Calculated properties

formula, space group, case, method, remark, V/N [Å³/atom], expt.
D019 WCo3, P63/mmc, spins alternating (0001) planes, DFT-PBEsol, -, 11.1, WCo3 (P63/mmc): volume 11.69 Å³/atom (diffraction)
Zn4SSeTe2, C2/m, -, DFT-PBEsol, -, 19.7, -
aluminium phosphate, P2_1, -, SevenNet-0 (machine-learned potential), -, 16.3, AlPO4 (P3121): volume 12.86 Å³/atom (diffraction)
Al3Co2Fe, I4/mmm, I4/mmm order with 67% unlike pairs, DFT (LDA), -, 11.0, -
TlI-type tin(II) sulfide, -, -, DFT (r2SCAN), -, 24.6, SnS (Pnma): volume 24.31 Å³/atom (diffraction)
BiCdTl3, P2_1/m, -, DFT-PBEsol, -, 27.9, -
CuIr4, I4/m, -, MACE-MPA-0 (machine-learned potential), -, 13.9, -
Ni2CoHf3Si3, P3m1, -, MACE-MPA-0 (machine-learned potential), -, 16.3, -
YLaRb2O4, P2/m, -, vdW-DF-cx, -, 18.2, -
ScSiTe3, R-3, -, HSE06+D3, -, 31.0, -
Au4Mo, C2/m, +1% biaxial strain in the (010) plane, DFT-PBEsol, -, 16.7, -
Ga3AsTe3, R3m, -, BEEF-vdW, doubtful: it relaxed to a cell whose proportions differ from the given one's by over 8%, 33.4, -
strontium scandate, C2/m, -, r²SCAN+D3(BJ), -, 14.0, -
Cd2Hg2S3Se, Pm, -, DFT (LDA), -, 24.6, -
C23H11F5O2S2, P-1, at 2 GPa, r²SCAN+D3(BJ), -, 9.5, "C23H11F5O2S2 (P-1) at ambient pressure: volume 11.21 Å³/atom (293 K, diffraction)"
Al3Ga3Sb2PAs3, Cm, +1.5% uniaxial strain along [100], PET-MAD-S 1.6+D3(BJ) (machine-learned potential), -, 24.1, -
cubic Laves phase LaAl2, Fd-3m, -, MACE-MPA-0 (machine-learned potential), -, 22.4, -
HgCd2Mg2Te5, Cm, -1% biaxial strain in the (001) plane, DFT (r2SCAN), -, 34.4, -
C9H14Cl6N2O4, P21, -, rVV10, -, 11.6, "volume 12.39 Å³/atom (293 K, diffraction)"
WHfS2Se2, P-3m1, -, DFT (LDA), -, 19.5, -
W3Se2Te4, P3m1, -0.8% uniaxial strain along [1-100], rev-vdW-DF2, -, 24.4, -
InCo8Zr3, P3m1, no spin, DFT-PBEsol, -, 13.1, -
GaMnNi2, I4/mmm, -, CHGNet 0.3.0 (machine-learned potential), -, 12.2, -
8H-zinc sulphide, -, -1.2% biaxial strain in the (11-20) plane, DFT-PBEsol, -, 19.0, "unstrained ZnS (8-layer polytype, P63mc): volume 19.71 Å³/atom (diffraction)"
carbon dioxide, Pa-3, at 4 GPa, HSE06+D3, -, 11.9, "CO2 (Pa-3) at ambient pressure: volume 14.82 Å³/atom (150 K, diffraction)"
Ta2Cr2C3, C2/m, -, MACE-MPA-0 (machine-learned potential), -, 10.6, -
La6In2C, Fm-3m, at 6 GPa, MACE-MPA-0 (machine-learned potential), -, 26.5, -
C4H12Cl2PtS2, P2_1/c, at 0.5 GPa, rVV10, -, 11.1, -
Hg4Mg3Se2Te5, R3m, +0.8% uniaxial strain along [0001], hybrid DFT (HSE06), -, 32.6, -
Cu3V, P6_3/mmc, -, DFT (r2SCAN), -, 12.5, -
Ga3AlN3As, Pm, -, PET-MAD-S 1.6 (machine-learned potential), -, 13.4, -
Cu2MoB4, Immm, -, DFT-PBEsol, -, 8.8, -